First-principles data

When KAsSe2 (P1) is measured, the volume is 30.79 Å³/atom (diffraction). With BEEF-vdW, we obtain for KAsSe$_2$ (space group Cc) a volume of 34.4 Å³ per atom.
Measurements on Zr5Si3 (P63/mcm) find a volume of 18.71 Å³/atom (diffraction). Calculations on Mn5Si3-type Zr$_5$Si$_3$ (space group P6$_3$/mcm) with r2SCAN-L yield a volume of 19.2 Å³ per atom.
As measured, MgO (Fm-3m) has a volume of 9.34 Å³/atom (296 K, diffraction). With PET-MAD (a learned potential that was trained on r2SCAN), at its own relaxed structure and not DFT's, we obtain for rock-salt MgO a volume of 9.3 Å³ per atom.
In the lab, HfPt (Pm-3m) shows a volume of 16.85 Å³/atom (diffraction). Calculations on B33 HfPt (space group Cmcm) with PBE0 yield a volume of 18.6 Å³ per atom.
Calculations on KGaSnSe4 (space group I222) with BEEF-vdW yield a volume of 34.1 Å³ per atom.
When VB2 (P6/mmm) is measured, the volume is 7.93 Å³/atom (295 K, diffraction). Calculations on AlB2-type VB2 (space group P6/mmm) with PBEsol yield a volume of 7.7 Å³ per atom.
With r²SCAN, we obtain for β-pyrochlore CsOs$_2$O$_6$ a volume of 14.6 Å³ per atom.
As measured, CaH2 (Pnma) has a volume of 12.25 Å³/atom (150 K, diffraction). Calculations on cotunnite-type CaH$_2$ (space group Pnma) with r2SCAN+rVV10 yield a volume of 11.7 Å³ per atom.
Calculations on Sc$_5$Si$_3$ (space group P6$_3$/mcm) with r²SCAN yield a volume of 19.7 Å³ per atom.
Experimentally, Nd10OSe14 (I41/acd) has a volume of 25.10 Å³/atom (293 K, diffraction). With LDA, we obtain for Nd$_{10}$OSe$_{14}$ (space group I4$_1$/acd) a volume of 24.0 Å³ per atom.
In experiments on Fe2TiO4 (Fd-3m), the volume is 11.14 Å³/atom (diffraction). With rVV10, we obtain for inverse spinel Fe$_2$TiO$_4$ (space group Imma) a volume of 10.9 Å³ per atom.
When Cs2CuCl4 (Pnma) is measured, the volume is 32.86 Å³/atom (diffraction). With optB88-vdW, we obtain for Cs$_2$CuCl$_4$ (space group Pnma) a volume of 32.0 Å³ per atom.
Measurements on Na2O2 (P-62m) find a volume of 12.48 Å³/atom (diffraction). Calculations on Na2O2 (space group P-62m) with revPBE+D3 yield a volume of 12.3 Å³ per atom.
In the lab, Na2CdGe2Se6 (Cc) shows a volume of 27.11 Å³/atom (296 K, diffraction). Calculations on Na$_2$CdGe$_2$Se$_6$ (space group Cc) with PBEsol yield a volume of 27.2 Å³ per atom.
When ZrO2 (Fm-3m) is measured, the volume is 11.34 Å³/atom (diffraction). With LAK, we obtain for fluorite ZrO$_2$ a volume of 11.3 Å³ per atom.
With r2SCANh, we obtain for ordered chalcopyrite ZnSnP$_2$ a volume of 22.5 Å³ per atom.
Calculations on NaInO$_2$ (space group R$\bar{3}$m) with r2SCAN+D4 yield a volume of 12.3 Å³ per atom.
Measurements on CeIn3 (Pm-3m) find a volume of 25.80 Å³/atom (diffraction). With LAK, we obtain for CeIn3 (space group Pm-3m) a volume of 28.1 Å³ per atom.
In experiments on AgAuTe4 (P2/c), the volume is 27.81 Å³/atom (diffraction). Calculations on sylvanite (AgAuTe$_4$) with HSEsol yield a volume of 27.8 Å³ per atom.
When Al (Fm-3m) is measured, the volume is 16.41 Å³/atom (diffraction). Calculations on Al (space group Fm-3m) with SCAN yield a volume of 16.1 Å³ per atom.
When Rb2In2(Te4O10)(TeO3)2 (P-1) is measured, the volume is 17.27 Å³/atom (298 K, diffraction). Calculations on Rb$_2$In$_2$(Te$_4$O$_{10}$)(TeO$_3$)$_2$ (space group P$\bar{1}$) with HSE06+D3 yield a volume of 16.9 Å³ per atom.
In the lab, BaCu2GeS4 (P31) shows a volume of 21.65 Å³/atom (diffraction). Calculations on BaCu2GeS4 (space group P3121) with rev-vdW-DF2 yield a volume of 21.7 Å³ per atom.
Experiment gives B6O (R-3m) a volume of 7.34 Å³/atom (diffraction). Calculations on B6O (space group R-3m) with revPBE yield a volume of 7.5 Å³ per atom.
Calculations on L21 Ru$_2$MnGa with PBEsol yield a volume of 12.9 Å³ per atom.